PBE0 predicts that PbZrO3 (No. 99) has a theoretical bandgap of 3.86 eV.

PBEsol gives HgZn2Se3 (No. 71) (at a pressure of 7.5 GPa) a theoretical bandgap of 0.00 eV.

Experiment gives GaN (P63mc) a band gap of 3.42 eV (wurtzite). HSE06@PBE gives hexagonal GaN a theoretical bandgap of 3.20 eV.

PBE0@PBE predicts that Na4RuIrO6 (C2) has a theoretical bandgap of 1.58 eV.

In experiments on Bi2SeTe2 (R-3m), the band gap is 0.3 eV. LDA predicts that Bi2SeTe2 (No. 160) has a theoretical bandgap of 0.28 eV.

HSE06 gives Na2H2OS (Pm) a theoretical bandgap of 4.39 eV.

PBEsol gives W2Ir3Cu3 (No. 115) (at a pressure of 15 GPa) a theoretical bandgap of 0.00 eV.

HSE06@PBE gives Mg3Zn5Te8 (Pm) a theoretical bandgap of 2.32 eV.

HSE06@PBE gives SrPbHf2O6 (No. 25) a theoretical bandgap of 4.77 eV.

GW (G₀W₀@PBE) gives cubic perovskite PbTiO3 a theoretical bandgap of 2.84 eV.

In the lab, unstrained GeO2 (rutile, P42/mnm) shows a band gap of 4.68 eV (10 K, optical absorption). revPBE+D3 predicts that rutile GeO2 (P42/mnm) (+1% biaxial strain in the (001) plane) has a theoretical bandgap of 0.72 eV.

Measurements on unstrained Li3Sb (β, Fm-3m) find a band gap of 1.25 eV. GW (G₀W₀@PBEsol) gives Li3Sb (Fm-3m) (+1.2% biaxial strain in the (111) plane) a theoretical bandgap of 1.26 eV.

Experiment gives InN (wurtzite, P63mc) a band gap of 0.7 eV (298 K, approximate). PBE+D3(BJ) gives InN (No. 187) a theoretical bandgap of 0.00 eV.

PBE0@PBE gives Ge5Si11 (Pm) (+1% biaxial strain in the (001) plane, other dimensions held) a theoretical bandgap of 1.67 eV.

LAK gives WGePbO6 (No. 3) (using the ZrGePbO6 cell parameters) a theoretical bandgap of 3.19 eV.

PBEsol predicts that a 2D slab of BN has a theoretical bandgap of 4.65 eV.

PBE+D3 gives ordered AlAs0.5Sb0.5 (No. 115) a theoretical bandgap of 0.69 eV.

PBEsol predicts that Nb5V2C3N4 (No. 44) (+1.2% equibiaxial strain in (001)) has a theoretical bandgap of 0.00 eV.

As measured, SrHfO3 (Pm-3m) has a band gap of 6.1 eV (cubic perovskite). GW (G₀W₀@PBE) gives cubic perovskite SrHfO3 a theoretical bandgap of 5.48 eV.

HSE06 predicts that SnHgSe2 (No. 187) has a theoretical bandgap of 0.00 eV.

PBE gives WMoSi4 (C2/m) (-1.5% biaxial strain in the (001) plane) a theoretical bandgap of 0.00 eV.

PBEsol predicts that Ga2AlBN4 (Pm) has a theoretical bandgap of 2.90 eV.

PBEsol gives CaNiOS (No. 47) a theoretical bandgap of 0.00 eV.

PBE predicts that Ca4BiAs (No. 107) (at a pressure of 1 GPa) (remark: doubtful: so small a gap may close between the k-points) has a theoretical bandgap of 0.03 eV.